Calculated properties

When MgFeCrO4 (Imma) is calculated with Boltzmann equation in r2SCAN+U (remark: without scattering by spins), the ratio of the best direction's lattice thermal conductivity to the worst's at 300 K by the Boltzmann equation in r2SCAN+U is 1.11, the lattice thermal conductivity in its worst direction at 300 K by the Boltzmann equation in r2SCAN+U is 30.73 W/(m K) and the mean lattice thermal conductivity in r2SCAN+U at 300 K is 32.11 W/(m K).
We ran the bands' velocities (r2SCAN, with PBEsol's spin-orbit correction) on Ta2Si (ditantalum silicide) (Pnma) (spin-orbit: if heavy) and found that its plasma energy in r2SCAN, with any correction for spin-orbit coupling is 2.87 eV.
In the lab, Sr3Sn2O7 (Cmcm) shows a volume of 14.12 Å³/atom (diffraction). We ran DFT (r2SCAN) on Ruddlesden–Popper Sr3Sn2O7 (Cmc21) and found that its volume is 14 Å³/atom.
When BeAl2S4 (I-42m) is calculated with hybrid DFT (HSE06), the computed band gap is 4.0 eV.
When Ti3MoGa2 (Cmmm) is calculated with DFT (r2SCAN), the computed band gap is 0.0 eV.
When Li3DyP2 (P-3m1) is calculated with Boltzmann equation in r2SCAN, the share of the lattice thermal conductivity that is tunnelling between modes at 300 K by the Boltzmann equation in r2SCAN is 6.69 %, the ratio of the best direction's lattice thermal conductivity to the worst's at 300 K by the Boltzmann equation in r2SCAN is 1.28, the lattice thermal conductivity in its worst direction at 300 K by the Boltzmann equation in r2SCAN is 3.58 W/(m K), the mean width of the phonons, as a share of their frequency, at 300 K by the Boltzmann equation in r2SCAN is 2.47 % and the mean lattice thermal conductivity in r2SCAN at 300 K is 4.25 W/(m K).
We ran DFT (r2SCAN) on BaGeTeO6 (P-6c2) and found that its volume is 15 Å³/atom.
We ran hybrid DFT (HSE06) on In4AsP3 (Amm2) and found that its net magnetic moment is 0.0 μB/atom.